Computed values

La$_{2}$Mg$_{17}$ (P6$_{3}$/mmc, no. 194), Zn$_{\mathrm{Mg}}$ center (12-fold site), 1 out of 34 | GGA-PBE | energy of substitution: -0.15 eV
WCaBa$_{2}$O$_{6}$ (I4/m, no. 87), Vac$_{\mathrm{Ca}}^{0}$ center, cell size N$_{atoms}$ = 40 | GGA-PBEsol | mean radial shift ⟨Δr⟩ of the defect's first neighbours (negative if inward): 0.045 Å | largest atomic shift in the host crystal: 0.172 Å
AlGaInBSb$_{4}$ (Cm, no. 8), (010) face, slab thickness = 8.5 Å | GGA-PBE | ionisation energy: 4.78 eV
ordered GaAs$_{0.5}$Sb$_{0.5}$ (R3m, no. 160), As$_{\mathrm{Sb}}^{0}$ center (site 1 of 2), 32-atom cell, μ$_{i}$ = μ$_{i}$(pure element) | r²SCAN+D3(BJ)-ATM (remark: doubtful: it includes the strain energy of another functional's geometry) | defect formation enthalpy ΔH$_{f}$: -0.46 eV
Cs$_{2}$Ge$_{2}$Cl$_{3}$Br$_{3}$ (Cm, no. 8), Vac$_{\mathrm{Cl}}^{0}$ center (1-fold site), 30-atom cell, μ$_{i}$ = μ$_{i}$(pure element) | GGA-PBEsol | defect formation enthalpy ΔH$_{f}$: 2.93 eV
Sb2Se3 (Pnma), sheet, 1 layer | PBE+D3(BJ) | cleavage energy E$_{cl}$: 0.56 J/m2
Sn$_{2}$CuAu (P$\bar{3}$m1, no. 164), (11$\bar{2}$0) face, slab thickness = 6.5 Å | GGA-PBEsol (remark: doubtful: it includes the strain energy of another functional's geometry) | specific surface energy: 0.90 J/m2
TaNbC2 (P3m1), neutral Ta vacancy, 36-atom cell, from the pure elements | PET-OMat-S (machine-learned potential) | defect formation enthalpy ΔH$_{f}$: 4.84 eV
ZrN (P6$_{3}$/mmc, no. 194), (10$\bar{1}$0) face, slab thickness = 11.0 Å | GGA-PBEsol | workfunction: 4.01 eV; vs measured: ZrN (Fm-3m): work function 3.9 eV
ScInS3 (Cm), (010) surface, 7.6 Å film | DFT-LDA | computed energy band gap: 1.37 eV
SnHf (R$\bar{3}$m, no. 166) | GGA-PBEsol | volume per atom: 21.6 Å^3/atom; vs measured: SnHf (P213): volume 21.88 Å³/atom (diffraction)
GeSb$_{2}$Se$_{2}$Te$_{2}$ (R3m, no. 160), freestanding sheet, 1-layer slab | r²SCAN+rVV10 | computed energy band gap: 0.78 eV